How well do first-principles methods describe orthorhombic inverse perovskite Ca3GeO (Pnma)?

### Volume
| source | value | notes |
|---|---|---|
| DFT-r2SCAN | 20.87 Å³/atom | calculated |
| DFT-HSE06 | 21.04 Å³/atom | calculated |
| DFT-PBE | 21.31 Å³/atom | calculated |
| r2SCAN+rVV10 | 20.65 Å³/atom | calculated |
| measured | 21.12 Å³/atom | diffraction |